Q: What does GGA-PBE give for a 2D sheet of TaWSe$_{4}$?
A: The lattice parameter a is 3.403 Å, the cell length b is 5.899 Å, the average nearest-neighbour interatomic distance is 2.566 Å and the thickness between the outermost atoms is 3.392 Å.

As measured, unstrained Ag3SbS3 (pyrargyrite, R3c) has a = 11.052, c = 8.718 Å and a density of 5.8 g/cm³ (specific gravity, rounded).
Task: estimate the DFT-LDA result for pyrargyrite (Ag$_{3}$SbS$_{3}$) (-2.4% biaxial strain in the (0001) plane).
Answer: lattice parameter a 10.19 Å, unit-cell edge length c 9.474 Å, mass density 6.333 g/cm³, average nearest-neighbour interatomic distance 2.399 Å, distance from silver to the closest atom in its first coordination shell 2.381 Å and d$_{max}$ from Ag to its first coordination shell 2.624 Å

In experiments on Li2MnO3 (C2/m), a = 4.938, b = 8.542, c = 5.032 Å (synchrotron powder XRD, on the paper's own axes). In experiments on unstrained Li2MnO3 (monoclinic, C2/m), the density is 3.9 g/cm³.
Q: What does GGA-PBEsol give for monoclinic Li$_{2}$MnO$_{3}$ (-0.75% uniaxial strain along [100]) (remark: not the ground state)?
A: The lattice parameter a is 4.857 Å, the cell length b is 8.480 Å, the unit-cell edge length c is 4.978 Å, the mass density is 4.006 g/cm³, the average nearest-neighbour interatomic distance is 1.934 Å and the distance from oxygen to the closest atom in its first coordination shell is 1.890 Å.

Task: estimate the GGA-PBEsol result for InTaAs$_{2}$O (C2/m, No. 12) (at 12 GPa).
Answer: lattice parameter a 7.585 Å, cell length b 9.812 Å, unit-cell edge length c 6.201 Å, mass density 8.397 g/cm³, average nearest-neighbour interatomic distance 2.297 Å and average distance from the As site to its first coordination shell 2.571 Å

Task: estimate the GGA-PBEsol result for GaB$_{12}$C$_{2}$ (R$\bar{3}$m, No. 166) (-1.2% uniaxial strain along [0001]).
Answer: lattice parameter a 5.634 Å, unit-cell edge length c 12.62 Å, mass density 3.208 g/cm³, average nearest-neighbour interatomic distance 1.679 Å, distance from boron to the closest atom in its first coordination shell 1.588 Å and d$_{max}$ from B to its first coordination shell 1.876 Å

Q: What does rev-vdW-DF2 give for K$_{4}$Ga$_{4}$SSe$_{7}$ (P3m1, No. 156) (at 2 GPa)?
A: The lattice parameter a is 3.831 Å, the unit-cell edge length c is 34.78 Å, the mass density is 3.831 g/cm³ and the average nearest-neighbour interatomic distance is 2.749 Å.

Q: What does PBE+U give for LiSr$_{5}$V$_{4}$O$_{15}$ (R$\bar{3}$m, No. 166)?
A: The lattice parameter a is 5.508 Å and the unit-cell edge length c is 34.04 Å.

Q: What does r²SCAN give for RbScHf$_{2}$O$_{6}$ (Amm2, No. 38) (at 2.5 GPa)?
A: The lattice parameter a is 8.116 Å, the cell length b is 5.668 Å, the unit-cell edge length c is 5.906 Å, the mass density is 7.131 g/cm³, the average nearest-neighbour interatomic distance is 2.087 Å and the distance from hafnium to the closest atom in its first coordination shell is 2.011 Å.

Task: estimate the GGA-PBE result for HfZr (P$\bar{6}$m2, No. 187) (at 4.5 GPa).
Answer: lattice parameter a 3.170 Å, unit-cell edge length c 5.065 Å, mass density 10.16 g/cm³, average nearest-neighbour interatomic distance 3.124 Å, distance from zirconium to the closest atom in its first coordination shell 3.124 Å and d$_{max}$ from Zr to its first coordination shell 3.170 Å

As measured, unstrained WSe2 (2H hexagonal, P63/mmc) has a = 3.282, c = 12.96 Å (quoted from earlier work). As measured, unstrained WSe2 (hexagonal, P63/mmc) has a density of 9.2 g/cm³ (298 K).
Task: estimate the rev-vdW-DF2 result for 2H-WSe$_{2}$ (-0.75% biaxial strain in the (0001) plane).
Answer: lattice parameter a 3.278 Å, unit-cell edge length c 13.14 Å, mass density 9.286 g/cm³, average nearest-neighbour interatomic distance 2.542 Å, distance from tungsten to the closest atom in its first coordination shell 2.542 Å and d$_{max}$ from W to its first coordination shell 2.542 Å

Task: estimate the GGA-PBEsol result for GeSi$_{3}$ (Imm2, No. 44).
Answer: lattice parameter a 3.872 Å, cell length b 12.79 Å, unit-cell edge length c 6.702 Å, mass density 3.140 g/cm³ and average nearest-neighbour interatomic distance 2.366 Å

Q: What does GGA-PBEsol give for RbLuAsI (R3m, No. 160)?
A: The lattice parameter a is 4.263 Å, the unit-cell edge length c is 25.06 Å, the mass density is 5.838 g/cm³, the average nearest-neighbour interatomic distance is 3.017 Å, the distance from lutetium to the closest atom in its first coordination shell is 2.727 Å and the d$_{max}$ from Lu to its first coordination shell is 2.727 Å.

Task: estimate the DFT-LDA result for Er$_{2}$CuAl$_{3}$ (R$\bar{3}$m, No. 166).
Answer: lattice parameter a 5.421 Å, unit-cell edge length c 12.68 Å, mass density 7.396 g/cm³, average nearest-neighbour interatomic distance 2.786 Å, distance from copper to the closest atom in its first coordination shell 2.629 Å and d$_{max}$ from Cu to its first coordination shell 2.629 Å

Q: What does r²SCAN give for TaVMoO8 (Cm) (at 2.5 GPa)?
A: The lattice parameter a is 19.86 Å, the cell length b is 3.727 Å, the unit-cell edge length c is 3.906 Å, the mass density is 5.237 g/cm³, the average nearest-neighbour interatomic distance is 1.787 Å and the distance from oxygen to the closest atom in its first coordination shell is 1.608 Å.

In experiments on unstrained AlN (2H, P63mc), the density is 3.26 g/cm³. In experiments on unstrained AlN (wurtzite, P63mc), a = 3.112 Å (300 K).
Task: estimate the GGA-PBE result for wurtzite AlN (P6$_{3}$mc, No. 186) (+3.6% uniaxial strain along [11-20]).
Answer: lattice parameter a 3.132 Å, unit-cell edge length c 4.979 Å, mass density 3.148 g/cm³, average nearest-neighbour interatomic distance 1.906 Å, distance from nitrogen to the closest atom in its first coordination shell 1.906 Å and d$_{max}$ from N to its first coordination shell 1.923 Å

As measured, unstrained Sr3V2O7 (I4/mmm) has a = 3.839, c = 20.262 Å (single crystal, single-crystal diffraction).
Task: estimate the GGA-PBEsol result for Ruddlesden–Popper Sr$_{3}$V$_{2}$O$_{7}$ (+2% uniaxial strain along [001]).
Answer: lattice parameter a 3.779 Å, unit-cell edge length c 20.59 Å, mass density 5.384 g/cm³, average nearest-neighbour interatomic distance 2.087 Å, distance from vanadium to the closest atom in its first coordination shell 1.889 Å and d$_{max}$ from V to its first coordination shell 2.004 Å

Q: What does PBE+U give for FeNi$_{3}$Zn$_{3}$O$_{8}$ (R$\bar{3}$m, No. 166)?
A: The lattice parameter a is 6.044 Å and the unit-cell edge length c is 14.71 Å.

Q: What does GGA-PBE give for Lu2Ni2In (P4/mbm)?
A: The lattice parameter a is 7.354 Å and the unit-cell edge length c is 3.486 Å.

Q: What does GGA-PBEsol give for a 2D sheet of Ga$_{4}$Te$_{2}$SeS (+2% uniaxial strain along a shortest lattice vector)?
A: The lattice parameter a is 3.941 Å, the cell length b is 6.609 Å, the average nearest-neighbour interatomic distance is 2.461 Å, the thickness between the outermost atoms is 5.144 Å, the distance from tellurium to the closest atom in its first coordination shell is 2.636 Å and the d$_{max}$ from Te to its first coordination shell is 2.663 Å.

Task: estimate the r²SCAN result for TaVMoC$_{2}$ (R3m, No. 160) (+1.5% uniaxial strain along [1-100]).
Answer: lattice parameter a 3.079 Å, unit-cell edge length c 21.29 Å, mass density 10.11 g/cm³, average nearest-neighbour interatomic distance 2.115 Å, distance from vanadium to the closest atom in its first coordination shell 2.129 Å and d$_{max}$ from V to its first coordination shell 2.156 Å

Q: What does GGA-PBEsol give for MoGeSi (I4mm, No. 107) (+0.75% biaxial strain in the (001) plane)?
A: The lattice parameter a is 3.269 Å, the unit-cell edge length c is 7.985 Å, the mass density is 7.652 g/cm³, the average nearest-neighbour interatomic distance is 2.616 Å, the distance from molybdenum to the closest atom in its first coordination shell is 2.636 Å and the d$_{max}$ from Mo to its first coordination shell is 2.726 Å.

Task: estimate the r²SCAN result for Al$_{4}$Zr$_{2}$C$_{5}$ (R$\bar{3}$m, No. 166) (+0.75% biaxial strain in the (0001) plane).
Answer: lattice parameter a 3.366 Å, unit-cell edge length c 40.88 Å, mass density 4.352 g/cm³, average nearest-neighbour interatomic distance 2.097 Å, distance from aluminum to the closest atom in its first coordination shell 1.934 Å and d$_{max}$ from Al to its first coordination shell 2.150 Å

Task: estimate the r2SCAN+rVV10 result for Ge$_{2}$OF$_{2}$ (C2/m, No. 12) (-1.5% biaxial strain in the (001) plane).
Answer: lattice parameter a 8.494 Å, unit-cell edge length c 4.800 Å, mass density 4.373 g/cm³, distance from germanium to the closest atom in its first coordination shell 1.894 Å and relative change in the (001) interplanar spacing 0.845 %

Q: What does GGA-PBE give for Sn$_{3}$Si$_{2}$C$_{3}$ (Amm2, No. 38) (at 3 GPa)?
A: The lattice parameter a is 3.375 Å, the cell length b is 6.171 Å, the unit-cell edge length c is 13.60 Å, the mass density is 5.255 g/cm³, the average nearest-neighbour interatomic distance is 1.988 Å and the distance from silicon to the closest atom in its first coordination shell is 2.120 Å.